Task: estimate the PBE result for sphalerite zinc telluride (+1% [111] uniaxial strain).
Answer: volume 29.4 Å³ per atom
When unstrained ZnTe (F-43m) is measured, the volume is 28.22 Å³/atom (diffraction).

Q: What does PBEsol give for TiPdSi (No. 129)?
A: The resistivity times mean free path, ρλ (along c) is 22.00 10⁻¹⁶ Ω m².

Task: estimate the PBEsol result for Ba2RuTaO6 (No. 225).
Answer: bulk modulus 188 GPa

Task: estimate the PBEsol result for Cu4BrCl3 (No. 215).
Answer: bulk modulus 60 GPa